DFT results

rock-salt NaCl in Fm-3m by r²SCANh (remark: without LO-TO splitting) -> top optical phonon 173 cm-1; vs experimental value: NaCl (Fm-3m): highest zone-centre phonon = 164 cm⁻¹ (film, far-infrared transmission)
calcium copper oxide Ca2CuO3 in Immm, No. 71 by PBE -> isotropic shear modulus 60.5 GPa, isotropic Young's modulus 154 GPa, isotropic Poisson's ratio 0.269, elastic constant C11 172 GPa, elastic constant C12 29.7 GPa, elastic constant C13 45.9 GPa